Calculated properties

## chlorine trifluoride (ClF₃) (Cmc2₁, #36)
rev-vdW-DF2 results
remark: doubtful
volume: 15.2 Å³/atom
experiment: ClF3 (P21/c): volume 16.09 Å³/atom (diffraction)

## AuCoSi₂ (Pmn2₁, #31)
DFT-PBE results
density of states within about 0.2 eV of the Fermi level: 0.374 states/eV per atom

## t-hafnium oxide
HSE03 results
computed band gap: 6.08 eV
experiment: HfO2 (phase not stated): band gap 5.68 eV

## C₃Si₂Ta (P3m1, #156), ε_biax = +1% in the (11-20) plane, all other strains zero
DFT-PBE results
mean distance to the nearest neighbour: 1.955 Å
shortest distance from Si to its first shell of neighbours: 1.922 Å
longest distance from Si to its first shell of neighbours: 1.978 Å

## FeHf (P-6m2, #187)
MACE-MPA-0 (machine-learned potential) results
formation energy: 0.18 eV/atom

## As₇GaIn₆ (R3m, #160)
PBEsol+D3 results
formation energy: -0.22 eV/atom

## t-zirconia, biaxially strained by +2.4% in the (001) plane
HSE06@PBE results
computed smallest direct gap: 5.704 eV
experiment: ZrO2 (tetragonal, P42/nmc): smallest direct gap 5.87 eV (film, nanostructure, 5 nm layers in Al2O3 nanolaminate, Al2O3 absorption subtracted, optical transmission and reflection)

## La2FeGaO6 (R-3), on the lattice of La2FeAlO6
DFT-r2SCAN results
largest spin moment on one atom: 4.086 μB

## Ba₂O₆ScTa (Pmm2, #25), -3% axial strain in the [100] direction
DFT-PBE results
volume: 14.2 Å³/atom

## BST50 (BaSrTi₂O₆) (Fm-3m, #225)
DFT-PBE results
volume: 12.7 Å³/atom

## GeO₆Si₂ (C222, #21)
BLYP results
electron effective mass: 1.47 m_e

## YIn2BN4 (I4/mmm)
DFT-PBE results
volume: 12.7 Å³/atom